{"compound": "Tm2S3", "space_group": "Ia-3", "method": "rev-vdW-DF2", "volume [A^3/atom]": 24.2, "lab value": "volume 24.35 Å³/atom (diffraction)"}
{"compound": "barite-type barium chromate(VI)", "method": "vdW-DF2", "cell length a [Å]": 9.244, "b lattice parameter [Å]": 5.740, "unit-cell parameter c [Å]": 7.505, "lab value": "a = 9.117, b = 5.526, c = 7.335 Å (powder X-ray diffraction at ambient conditions, on the paper's own axes)"}
{"compound": "disodium sulfate-V", "method": "r²SCAN+rVV10", "volume [A^3/atom]": 12.2, "lab value": "volume 12.67 Å³/atom (diffraction)"}
{"compound": "hexagonal tungsten monocarbide", "space_group": "P-6m2", "method": "HSEsol", "elastic constant C33 [GPa]": 1094, "elastic constant C44 [GPa]": 356, "elastic constant C66 [GPa]": 270, "lab value": "C33 972 GPa (single crystal, ultrasonic pulse-echo), C44 328 GPa (single crystal, ultrasonic pulse-echo)"}
{"compound": "AgAuTe4", "space_group": "P2/c", "method": "optB86b-vdW", "cell length a [Å]": 8.934, "b lattice parameter [Å]": 4.440, "unit-cell parameter c [Å]": 10.220, "unit-cell angle β [degrees]": 124.32, "lab value": "b = 4.478 Å (X-ray structure refinement, on the paper's own axes)"}
{"compound": "palladium monoselenide", "space_group": "P42/mbc", "method": "r²SCANh", "cell length a [Å]": 11.648, "unit-cell parameter c [Å]": 7.047, "lab value": "a = 11.565, c = 6.998 Å (153 K, diffraction)"}
{"compound": "In2Te3", "space_group": "Imm2", "method": "revTPSS", "formation energy [eV per atom]": -0.27, "lab value": "In2Te3 (ZnS type, F-43m): formation enthalpy -199 kJ/mol (298 K)"}
{"compound": "CdSiP2", "space_group": "I-42d", "method": "HSE06", "volume [A^3/atom]": 21.2}
{"compound": "osmium ditelluride", "space_group": "Pa-3", "system": "using the r²SCAN-relaxed structure", "method": "mBJ", "computed electronic band gap [eV]": 0.12}
{"compound": "cuprous hydride", "space_group": "P63mc", "method": "PBEsol, Reuss's bound at 300 K, on the crystal relaxed again in that", "bulk modulus K [GPa]": 111, "lab value": "bulk modulus 72.5 GPa (298 K, DAC XRD compression)"}
{"compound": "covellite copper(II) sulphide", "method": "optB88-vdW", "volume [A^3/atom]": 17.3, "lab value": "volume 17.01 Å³/atom (diffraction)"}
{"compound": "cotunnite (PbCl2)", "space_group": "Pnma", "method": "r²SCAN+rVV10", "atomisation energy per atom [eV per atom]": 3.37, "lab value": "cohesive energy 797.8 kJ/mol, or 2.756 eV per atom (standard enthalpy of atomisation at 298 K)"}
{"compound": "rock salt sodium iodide", "system": "r2SCAN-D4 optimized structure", "method": "r2SCAN", "ion-clamped dielectric constant": 3.18, "lab value": "electronic permittivity 3.01 (290 K)"}
{"compound": "η-Ni3Ti", "method": "optB88-vdW", "bulk modulus K [GPa]": 197}
{"compound": "ε-cobalt monosilicide", "method": "r²SCAN0", "volume [A^3/atom]": 10.8}
{"compound": "monazite-type europium orthophosphate", "method": "PBE0", "polycrystalline shear modulus G [GPa]": 60.3, "E (polycrystalline average) [GPa]": 156, "ν_iso": 0.290, "elastic constant C11 [GPa]": 245, "elastic constant C12 [GPa]": 72.7, "elastic constant C13 [GPa]": 83.4, "lab value": "shear modulus 62 GPa (polycrystal), Young's modulus 158 GPa (monazite)"}
{"compound": "CsCl-type TmAu", "space_group": "Pm-3m", "method": "revPBE", "cell length a [Å]": 3.578, "lab value": "a = 3.52 Å (diffraction)"}
{"compound": "Cr7C3", "space_group": "Pnma", "method": "RPBE", "volume [A^3/atom]": 9.5, "lab value": "volume 9.63 Å³/atom (diffraction)"}
{"compound": "rock salt strontium monoxide", "system": "using the r2SCAN-rVV10 relaxed structure", "method": "r2SCAN", "remark": "of the electrons alone, at long wavelengths", "index of refraction (n)": 1.88, "Δn": 0.000, "lab value": "refractive index 1.871 (at 589 nm)"}
{"compound": "δ-aluminium oxide hydroxide", "space_group": "Pmn21", "method": "r²SCAN+rVV10", "cell length a [Å]": 2.828, "b lattice parameter [Å]": 4.213, "unit-cell parameter c [Å]": 4.702, "lab value": "a = 2.832, b = 4.224, c = 4.713 Å (diffraction, on the paper's own axes)"}
{"compound": "Cs2CrO4", "space_group": "Pnma", "method": "RPBE", "volume [A^3/atom]": 25.1, "lab value": "volume 20.71 Å³/atom (diffraction)"}
{"compound": "defect chalcopyrite mercury selenogallate", "method": "HSE06+D3", "computed electronic band gap [eV]": 1.97, "lab value": "band gap 1.95 eV (defect chalcopyrite, 298 K)"}
{"compound": "TlCl", "space_group": "Pm-3m", "method": "LDA", "ε_s": 43.8, "lab value": "static permittivity 31.9 (table mostly at 300 K)"}
{"compound": "rock salt calcium monoselenide", "method": "HSE06+D3", "cell length a [Å]": 5.836, "lab value": "a = 5.91 Å (host lattice for dilute Eu2+ doping)"}